Simulation summary

Calculations on YGe2SbTe5 [P3m1] with LDA (VWN) yield a calculated direct gap E_g,dir of 0.569 eV.
Calculations on nickel hexathiohypodiphosphate [C2/m, #12] ((001)-plane biaxial strain: +2%) with vdW-DF-cx yield a calculated direct gap E_g,dir of 0.617 eV. Experiment gives unstrained NiPS3 (C2/m) a band gap of 1.6 eV.
Calculations on a freestanding sheet of aluminium trichloride (ε_biax = +2% in plane) with PBEsol yield a calculated direct gap E_g,dir of 5.394 eV.
Calculations on ZrSi₃O₈ [R3m, #160] with HSE06 yield a calculated direct gap E_g,dir of 6.057 eV.